Computed values

We ran SCAN+rVV10 on Al₂O₃ [Pbcn] and found that its calculated width of the largest electronic gap close to EF is 6.562 eV and its calculated energy gap between occupied and unoccupied states is 6.562 eV. In experiments on Al2O3 (R-3c), the band gap is 9.57 eV (at an unstated temperature, by vacuum ultraviolet spectroscopy).

We ran HSE06 on Zn₂HgSeTe₂ [Pm] and found that its calculated width of the largest electronic gap close to EF is 0.942 eV and its calculated energy gap between occupied and unoccupied states is 0.942 eV.